Computed values

With Stillinger-Weber (force field), we obtain for tetragonal Zn₂SeS (P-4m2) (superlattice with 1/1 periodicity) an atomic volume of 21 Å^3/atom. Experimentally, Na2UO4 (Pccn) has a volume of 14.49 Å³/atom (diffraction). Calculations on Na2UO4 (I4/mmm) with HISS+SOC yield an atomic volume of 15 Å^3/atom. With GAM, we obtain for La2YO3 (P-3m1) (+1.2% biaxial strain in the (0001) plane) an atomic volume of 17 Å^3/atom. Calculations on ScAlN2 (R-3m) (at 16 GPa) with CHGNet 0.3.0+D3(BJ) (machine-learned potential) yield an atomic volume of 9 Å^3/atom. With r2SCAN, we obtain for orthorhombic VTaC₂ (Pmmn) an atomic volume of 10 Å^3/atom. With r2SCAN, we obtain for rhombohedral RbCsS (R-3m) an atomic volume of 42 Å^3/atom. Calculations on Lu6In3PN2 (C2/m) with r2SCAN+SOC yield an atomic volume of 21 Å^3/atom. With HISS, we obtain for CoPdNi2 (R3m) (+1.2% biaxial strain in the (0001) plane) (remark: doubtful: the cell isn't fully relaxed) an atomic volume of 13 Å^3/atom. Calculations on ScInZnSe3 (Cmcm) (+2% biaxial strain in the (010) plane) with r2SCANh yield an atomic volume of 26 Å^3/atom. With PBEsol, we obtain for tetragonal Na₂GeN₂ (I4/mmm) (-0.75% (100) biaxial strain) an atomic volume of 16 Å^3/atom. With PET-OMat-S (machine-learned potential), we obtain for tetragonal Al₃Fe₂Mn (P4/mmm) an atomic volume of 12 Å^3/atom. With rMS-RPBEl, we obtain for tetragonal GeSe₂ (I4/mcm) an atomic volume of 23 Å^3/atom. Calculations on orthorhombic PtRhRuNb (Pmmm) with PBEsol yield an atomic volume of 15 Å^3/atom. Calculations on trigonal Ge₂NiF₆ (P-3) with LDA yield an atomic volume of 12 Å^3/atom. With GFN1-xTB (tight binding), we obtain for InGaN2 (Pmn21) an atomic volume of 15 Å^3/atom. Calculations on orthorhombic AlTaHf₂C₄ (Pmmm) with LDA yield an atomic volume of 11 Å^3/atom. Calculations on tetragonal Au₂Mg₂Ca (I4/mmm) with r2SCAN yield an atomic volume of 22 Å^3/atom. When unstrained PtCo (P4/mmm) is measured, the volume is 13.34 Å³/atom (diffraction). Calculations on fct PtCo (uniaxial strain ε = -1% along [001]) with r2SCAN yield an atomic volume of 13 Å^3/atom. Calculations on BaAgBiSe3 (P21/m) with PET-MAD-S 1.6 (machine-learned potential) yield an atomic volume of 29 Å^3/atom. Calculations on triclinic Al₂Cd₂CaSe₆ (P1) with PET-OMAD-S (machine-learned potential) yield an atomic volume of 28 Å^3/atom. Calculations on orthorhombic CuIrSr₂N₂ (Pmmm) with optB88-vdW yield an atomic volume of 18 Å^3/atom. Calculations on rhombohedral Bi₂Al₅AsSb₂ (R3m) with optB88-vdW yield an atomic volume of 30 Å^3/atom. Calculations on triclinic Mn₂As₃P₅ (P1) with GAM yield an atomic volume of 15 Å^3/atom. Calculations on monoclinic SbBiTeSe₂ (Cm) with SCAN+rVV10 yield an atomic volume of 30 Å^3/atom.